Computed values

Crystal	Symmetry	experiment	Theory	Average volume per atom [Å³ per atom]
CrSeS	P6$_3$mc	-	r2SCAN+rVV10	18.6
HgCr2S4	Fd-3m	-	r²SCAN	19.5
MgCu$_2$SiSeS$_3$	Cm	-	r²SCAN	19.4
BaZrF6	Cmme	volume = 15.02 Å³/atom (293 K, diffraction)	r²SCAN	15.0
SrZrO3	Imma	SrZrO3 (Pnma): volume = 13.79 Å³/atom (diffraction)	r²SCAN	13.9
cubic inverse perovskite Ca$_3$GeO	-	volume = 21.14 Å³/atom (diffraction)	r²SCAN	20.8
Co$_2$Sr$_3$O$_4$Cl$_2$	I4/mmm	-	r2SCAN+U	16.4
defect chalcopyrite CdIn2Te4	I-4	volume = 34.10 Å³/atom (diffraction)	r2SCAN+rVV10	35.3
Nb$_4$SrO$_6$	P4/mmm	-	r²SCAN	12.8
Cs$_2$LiYB$_6$H$_{24}$	Fm$\bar{3}$	-	r²SCAN	10.1
BaZnSiO4	P63	-	r²SCAN	14.9
wurtz-stannite FeCu$_2$SiS$_4$	-	-	r²SCAN	17.9
WP$_2$O$_7$	Pa$\bar{3}$	volume = 12.56 Å³/atom (diffraction)	r2SCAN+U	14.2
RbMgCl$_3$ (rubidium magnesium chloride)	P6$_3$/mmc	-	r2SCAN+rVV10	25.2
PtNa$_2$Se$_2$	Cmc2$_1$	-	r²SCAN	22.5
delafossite AgLuO$_2$	-	-	r²SCAN	15.6
BaBiO$_5$N	Cm	-	r²SCAN	16.6
MgSc2Te4	Fd-3m	-	r2SCAN+rVV10	31.3
RbIn$_3$Cr$_2$O$_{14}$H$_6$	R$\bar{3}$m	-	r²SCAN	12.3
HoSeO$_3$F	P2$_1$/c	-	r²SCAN	13.2
IrPSe	Pca21	-	r²SCAN	16.6
ordered Mg$_{0.75}$Hg$_{0.25}$O	Cmmm	-	r²SCAN	10.7
PdFeSbO$_6$	P$\bar{3}$1c	-	r2SCAN+U	10.9
TaInS$_2$	P$\bar{6}$m2	-	r²SCAN	20.9